r2SCAN run on Pt6RhRu (space group C2/m) finished: calculated band gap with spin-orbit coupling = 0.00 eV
r2SCAN run on Cu3GeSe2S2 (space group C2) finished: mean Bader basin volume (Cu) = 13.9 Å³, mean Bader basin volume (Ge) = 14.9 Å³, mean Bader basin volume (Se) = 26.4 Å³, mean Bader basin volume (S) = 23.0 Å³
r2SCAN run on Bi4Ba8O17 (space group P1) finished: elastic constant (C44) = 30.7 GPa, elastic constant (C55) = 29.6 GPa, elastic constant (C66) = 35.2 GPa, elastic constant (C14) = -3.2 GPa, elastic constant (C15) = -0.6 GPa, elastic constant (C16) = -1.1 GPa
r2SCAN run on Cu (space group R-3m) finished: shear modulus = 57.2 GPa, Young's modulus = 154 GPa, Poisson ratio = 0.34, density = 9.22 g/cm³, hydrostatic bulk modulus = 164 GPa, universal anisotropy index = 0.48 [expt.: Cu (Fm-3m): shear modulus = 46 GPa (298 K, annealed), Young's modulus = 120 GPa (293 K, soft), Poisson's ratio = 0.35 (298 K), density = 8900 kg/m³ (300 K), bulk modulus = 137.8 GPa]
r2SCAN run on AuCuYSi2 (space group I-4m2) finished: absorption of a small sphere in water (400 to 700 nm) = 14 μm²/μm³, absorption of a small sphere in water (700 to 1350 nm) = 5.7 μm²/μm³
r2SCAN run on ZrSrLi2O4 (space group I-42m) finished: hole mass (in the ab plane) = 6.2 m_e, hole mass (along c) = 2.7 m_e
r2SCAN run on Ga2Er (space group P6/mmm) finished: colour CIELAB (L*) = 75, colour CIELAB (a*) = 2, colour CIELAB (b*) = 5, colour CIELAB (C*) = 6
r2SCAN run on WRuIr2 (space group Cmcm) finished: formation energy = -0.4 eV/atom